Calculated properties

Q: What does GFN1-xTB (tight binding) give for zinc-blende aluminum monophosphide?
A: The volume is 21.5 Å³/atom.

Task: estimate the GFN1-xTB (tight binding) result for 51R-carborundum (space group R3m, No. 160).
Answer: volume 11.3 Å³/atom
As measured, SiC (R3m) has a volume of 10.34 Å³/atom (51-layer polytype, diffraction).